Simulation summary

EAM (force field) predicts that AgPt3Au2 (space group C2) (+1.6% biaxial strain in the (001) plane) has a volume per atom of 15.8 Å³/atom. PET-OMAD-S (machine-learned potential) predicts that ordered AlP0.25As0.75 (space group Cm) (Cm order with 46% unlike pairs) has a volume per atom of 22.2 Å³/atom. GGA-PBE gives InVC2 (space group R3m) a volume per atom of 14.1 Å³/atom. As measured, unstrained SnSb (Fm-3m) has a volume of 28.79 Å³/atom (diffraction). SCAN gives NaCl-type SnSb (+3% biaxial strain in the (001) plane) a volume per atom of 30.1 Å³/atom. In experiments on unstrained PbTiO3 (P4mm), the volume is 12.68 Å³/atom (298 K, diffraction). SCAN predicts that tetragonal PbTiO3 (+0.5% biaxial strain in the (001) plane) (remark: doubtful: it relaxed to a cell whose proportions differ from the given one's by over 8%) has a volume per atom of 13.1 Å³/atom. WC gives Au2ZnGeS4 (space group I-42m) a volume per atom of 21.2 Å³/atom. rev-vdW-DF2 predicts that TeI2 (space group P4_2/mnm) has a volume per atom of 47.3 Å³/atom. MACE-MPA-0 (machine-learned potential) predicts that Ni3Al2Sb2 (space group Cm) has a volume per atom of 16.2 Å³/atom. rigid-ion Morse (force field) gives ordered Ba0.5Sr0.5TiO3 (space group Cm) (+1.5% biaxial strain in the (001) plane) (remark: doubtful) a volume per atom of 12.6 Å³/atom. PET-OMat-S (machine-learned potential) gives CuCoNi2Al4 (space group Pmmm) (-2% uniaxial strain along [010]) a volume per atom of 12.2 Å³/atom. Tersoff (force field) predicts that zinc-blende Si0.5Ge0.5 (-1.5% biaxial strain in the (001) plane) has a volume per atom of 20.9 Å³/atom. DFT-LDA gives Au2PdSn (space group P-6m2) a volume per atom of 19.8 Å³/atom.